First-principles data

Within DFT (r2SCAN), SnSb (P6/mmm) (superlattice with 4/4 periodicity) is found to have a volume of 28 Å^3/atom. When SnSb (Fm-3m) is measured, the volume is 28.79 Å³/atom (diffraction).
AuAg (P4/mmm) (superlattice with 3/3 periodicity) was studied in EAM (force field), where its volume equals 17 Å^3/atom.
double perovskite WMnBa2O6 (Fm-3m) was studied in PET-OMat-S+D3(BJ) (machine-learned potential), where its volume equals 14 Å^3/atom.
Within DFT (r2SCAN), Li2Rb2SeS (P4mm) (superlattice with 1/1 periodicity) is found to have a volume of 25 Å^3/atom.
Within PET-MAD-S 1.6 (machine-learned potential), Sn3Si (P-4m2) is found to have a volume of 31 Å^3/atom.
WMoB8 (Pmmn) (superlattice with 2/2 periodicity) was studied in PET-MAD-S 1.6 (machine-learned potential), where its volume equals 8 Å^3/atom.
Within optB88-vdW, SnGeS3Se (P3m1) (superlattice with 1/1 periodicity) is found to have a volume of 23 Å^3/atom.
Within DFT-PBEsol, YLaCl6 (P-6) is found to have a volume of 24 Å^3/atom.
Within DFT (LDA), Ni2Co2GeSi3 (Pm) is found to have a volume of 12 Å^3/atom.
Within MACE-MPA-0 (machine-learned potential), ZrSc2As2S2 (Pmmm) is found to have a volume of 21 Å^3/atom.
Within DFT-PBEsol, TaAgO3 (R-3c) is found to have a volume of 12 Å^3/atom. Measurements on TaAgO3 (R3c) find a volume of 12.10 Å³/atom (diffraction).
Au (I4/mmm) was studied in DFT-PBEsol, where its volume equals 17 Å^3/atom. Experimentally, Au (Fm-3m) has a volume of 16.88 Å³/atom (293 K, diffraction).
Within Stillinger-Weber (force field), ZnCd2SeSTe (Pmm2) (superlattice with 1/1 periodicity) is found to have a volume of 27 Å^3/atom.
PbSiCSn (Pmn2_1) was studied in SCAN, where its volume equals 20 Å^3/atom.
Ga2SbAs (Pmn2_1) (superlattice with 4/4 periodicity) was studied in PET-MAD-S 1.6 (machine-learned potential), where its volume equals 26 Å^3/atom.
Within DFT-PBEsol, PbSnSTe (R3m) is found to have a volume of 28 Å^3/atom.
Within PET-OMat-S (machine-learned potential), Co2PdPtNi2 (P3m1) (2 + 2 superlattice) is found to have a volume of 13 Å^3/atom.
Ba6PNBi2 (P-6m2) (superlattice with 2/2 periodicity) was studied in PBE+D4, where its volume equals 38 Å^3/atom.
Al4V2ScHfSb4 (C222) (superlattice with 1/1 periodicity) was studied in MACE-MPA-0 (machine-learned potential), where its volume equals 19 Å^3/atom.
PdNi (P-3m1) (superlattice with 2/2 periodicity) was studied in MEAM (force field), where its volume equals 13 Å^3/atom.
Within Stillinger-Weber (force field), Zn2HgCdS2Se2 (P3m1) (superlattice with 2/2 periodicity) is found to have a volume of 24 Å^3/atom.
Within PET-OMAD-S (machine-learned potential), chalcopyrite GaCuS2 is found to have a volume of 18 Å^3/atom. In experiments on it, the volume is 18.75 Å³/atom (diffraction).
GaP was studied in DFT-PBEsol, where its volume equals 20 Å^3/atom. When it is measured, the volume is 20.24 Å³/atom (diffraction).
Cd2SeSO8 (Amm2) (superlattice with 1/1 periodicity) was studied in DFT-PBE, where its volume equals 15 Å^3/atom.
Within DFT-PBEsol, TaWSi2C4 (I-4) (1 + 1 superlattice) is found to have a volume of 12 Å^3/atom.
SnCu4Mg2Si (P-6m2) (superlattice with 1/1 periodicity) was studied in MACE-MPA-0 (machine-learned potential), where its volume equals 16 Å^3/atom.
Within DFT-PBE, Ni2Pd2SeSTe2 (P3m1) (superlattice with 1/1 periodicity) is found to have a volume of 18 Å^3/atom.
Within DFT-PBE, AlInMnNi (P4mm) (1 + 1 superlattice) is found to have a volume of 15 Å^3/atom.
Within DFT (LDA), InYN2 (R-3m) is found to have a volume of 13 Å^3/atom.
Within DFT (r2SCAN), WNbTi2Zr2N6 (P3m1) (superlattice with 1/1 periodicity) is found to have a volume of 11 Å^3/atom.
GaAlIn2AsSb3 (Pm) (superlattice with 2/2 periodicity) was studied in DFT-PBE, where its volume equals 31 Å^3/atom.
Within MACE-MPA-0+D3(BJ) (machine-learned potential), Ga2In2Sb3As (Pm) (superlattice with 2/2 periodicity) is found to have a volume of 30 Å^3/atom.